In experiments on SrSe (Fm-3m), the volume is 30.23 Å³/atom (diffraction). rock-salt SrSe (space group Fm-3m) was studied in PET-OMAD-S (machine-learned potential), where its volume equals 29.7 Å³/atom.
Experimentally, unstrained Lu (P63/mmc) has a volume of 29.50 Å³/atom (diffraction). hcp Lu (+1% axial strain in the [0001] direction) was studied in r2SCAN meta-GGA, where its volume equals 29.2 Å³/atom.